We ran r2SCAN+rVV10 on the thallium bismuth oxide TlBi$_{25}$O$_{39}$ (space group P1, No. 1) and found that its calculated E$_g$ is 2.57 eV.
We ran perturbation theory (r2SCAN) on the calcium indium nitride CaIn$_2$N$_2$ (space group R$\bar{3}$m, No. 166) and found that its electronic dielectric constant supplied to AMSET is 8.3.
We ran r2SCAN+rVV10 on the cesium mercury iodide CsHg$_2$I$_5$ (space group P2$_1$/m, No. 11) and found that its net magnetic moment μ is 0.00 μB/atom.
When the (0001) surface of NiTiTeO6 (space group P-31c) is calculated with r2SCAN+U (remark: may be polar), the surface energy γ is 1.73 J/m².
We ran Boltzmann equation in r2SCAN, with Ba's mass set to 87.6 on orthorhombic barium orthosilicate (temperature: 300, mass of: Ba, mass: 87.6) and found that its off-diagonal share of the phonon thermal conductivity at 300 K from r2SCAN Boltzmann transport with one atomic species assigned a different mass is 31.18 %, its Γ$_{4ph}$/Γ$_{total}$ of heat-carrying phonons at 300 K (r2SCAN, BTE, mass of one element changed) is 22.5 %, its mean free path above which phonons carry half of the heat at 300 K (Boltzmann transport equation, r²SCAN, altered mass for one element) is 6.2 nm, its r2SCAN phonon thermal conductivity in the a direction at 300 K from Boltzmann transport theory with one element's mass artificially altered is 1.46 W/(m K), its r2SCAN lattice thermal conductivity κ$_{lat}$ in the b direction at 300 K from the Boltzmann transport equation with one element's mass altered is 1.33 W/(m K) and its r²SCAN Boltzmann transport lattice thermal conductivity κ$_{lat}$ along c at 300 K with an artificial mass for one element is 1.16 W/(m K).
We ran r2SCAN on orthorhombic zinc germanium nitride and found that its calculated minimum direct energy gap is 2.24 eV. When it is measured, the band gap is 3.3 eV (orthorhombic).
When MgB2C2 (space group Pnnm) is calculated with HSE06, the calculated E$_g$ is 2.20 eV.
When Sr3MgTa2O9 (space group P-3m1) is calculated with r2SCAN+rVV10, the formation energy per atom is -3.37 eV/atom.
When Y$_4$Pt$_3$Ga intermetallic (space group Pmm2, No. 25) is calculated with r2SCAN, the net magnetic moment μ is 0.00 μB/atom.
We ran r2SCAN on Hf$_5$In intermetallic (space group Cmmm, No. 65) and found that its V/N is 22.0 Å3/atom.
We ran r2SCAN on ditantalum boride (space group I4/mcm, No. 140) and found that its V/N is 13.6 Å3/atom. As measured, Ta2B (I4/mcm) has a volume of 13.56 Å³/atom (diffraction).
When a (10$\bar{1}$0)-oriented Th$_5$CSb$_3$ surface (space group P6$_3$/mcm, No. 193) is calculated with r2SCAN, the work function φ is 3.64 eV.